[PET-OMat-S (machine-learned potential)] Zr₂VAl₃ intermetallic (space group R3̄m, No. 166), uniaxially strained by +2.4% along [0001]: atomic volume = 18.0 Å^3/atom
[DFT-r2SCAN] GeSn₆C (space group P3m1, No. 156), (0001) biaxial strain, ε = +1.2%: atomic volume = 29.2 Å^3/atom
[PET-OMat-S (machine-learned potential)] SnGe₅Si₂ (space group Cmm2, No. 35), (001) biaxial strain, ε = +1.5%: atomic volume = 24.8 Å^3/atom
[N12] BaAl2Te4 (space group P4/nbm): atomic volume = 34.5 Å^3/atom [measured: volume = 34.77 Å³/atom (diffraction)]
[r2SCAN+D3(BJ)] MoWS6 (space group P4cc): atomic volume = 23.8 Å^3/atom
[DFT-PBEsol] tungsten zirconium silicide WZrSi₂ (space group Imm2, No. 44): atomic volume = 16.1 Å^3/atom
[DFT-PBEsol] Ga2AlP2As (space group Cm): atomic volume = 21.0 Å^3/atom
[PBEsol+U] delafossite CuYO₂ (space group R3̄m, No. 166): atomic volume = 15.1 Å^3/atom